Simulation summary

formula & symmetry & system & expt. & theory & remark & result \\
\hline
ordered Mg₀.₂Zn₀.₈Te(11-20) surface & R3m & 4.4 Å film & - & PBE & - & ionization potential 5.5 eV \\
ordered Sn₀.₂Si₀.₈ & Cm & neutral silicon monovacancy (VSi) (site 5 of 8), 30-atom cell, Si-rich & - & PBEsol & doubtful & defect formation enthalpy ΔHf 3.0 eV \\
WMoSe2Te2 & P3m1 & Bi substituting for Te (site 3 of 4), 1 in 12 & - & PBE & - & calculated energy gap between occupied and unoccupied states 0.000 eV \\
Sn₃S₂Se₄ & R3 & atomically thin sheet, 2 layers & - & PBE+D3(BJ) & - & effective mass of electrons 0.32 m0 \\
potassium phosphide(0001) surface & P6₃/mmc & 14.6 Å film & - & PBE0@PBE & - & calculated E_gap 1.6 eV \\
In6PtGe2O9 & Fm-3m & neutral O vacancy (14-fold site), 36-atom cell, from the pure elements & - & PBE & - & defect formation enthalpy ΔHf 3.8 eV \\
LaAgO2 & P63/mmc & (11-20) surface, 7.7 Å film & - & PBE+D3(BJ) & - & conduction band minimum below the vacuum level 1.6 eV \\
3R-molybdenum disulphide & - & atomically thin sheet, 2 layers & - & non-SCC DFTB+LJ (tight binding) & - & effective mass of electrons 0.60 m0 \\
ordered LiCl₀.₅Br₀.₅(110) surface & P4/mmm & 5.3 Å film & - & PBEsol & - & conduction band minimum below the vacuum level 1.2 eV \\
Sc₂Ta₂Al₃ & Cmmm & neutral tantalum antisite on the aluminum site (TaAl), 28-atom cell & - & PBEsol & - & electronic density of states near the Fermi level (within about 0.4 eV) 0.667 states/eV per atom \\
akimotoite (magnesium metasilicate) & - & (10-11) surface plane, 8.0 Å film & - & PBE+D3(BJ) & - & conduction band minimum below the vacuum level 2.1 eV \\
boron nitride & Fmm2 & - & - & r²SCAN & - & reciprocal of the direction-averaged inverse hole effective mass 0.932 m0 \\
ZrN & P63/mmc & (10-10) surface, 8.2 Å film & bulk ZrN (Fm-3m): band gap 0 eV (a metal, no gap) & PBE+rVV10L & - & calculated E_gap 0.0 eV \\
ScCdInO₄ & R3m & - & - & PBEsol & - & cell parameter a 3.455 Å; c-axis length 27.85 Å \\
MnOF & Pnma & sheet, 1 layer & - & LDA & - & total magnetic moment per atom 1.3 μB/atom \\
ZrTaS4 & P-3m1 & - & - & PBE+D3(BJ) & - & ρ 5.525 g cm⁻³; ⟨dNN⟩ 2.510 Å; cell parameter a 3.480 Å; c-axis length 45.89 Å; average distance between Ta and its 6 nearest neighbours 2.494 Å \\
Sb2Se3 & Pnma & sheet, 2 layers & Sb2Se3 (Pnma): electron affinity 4.15 eV & HSE06@PBE & - & conduction band minimum below the vacuum level 4.0 eV \\
ordered Hf₀.₅Ti₀.₅AsBr & Pm & - & - & PBE+D3(BJ) & - & bulk elastic modulus 33 GPa \\
Si₃H & P-3m1 & atomically thin sheet, 1 layer & - & PBEsol & - & ionization potential 4.6 eV \\
SnHfS₃ & Pnma & - & - & HSE06 & - & calculated E_gap 1.5 eV \\
ordered W₀.₈Mo₀.₂ & - & (100)-cut slab, about 13 Å thick ({211} on the underlying cubic axes) & - & PBEsol & - & work function 4.4 eV \\
CoNi2 & P-3m1 & (0001) surface, 12.0 Å film & - & LDA & - & work function 5.0 eV \\
ScAlN2 & Cm & - & - & PET-MAD-S 1.6+D3(BJ) (machine-learned potential) & - & enthalpy of formation -1.9 eV/atom \\
Li₂TiWO₆ & R3 & substitutional molybdenum impurity at the tungsten site (MoW), 1 in 4 & - & PBE & doubtful & substitutional energy 0.8 eV \\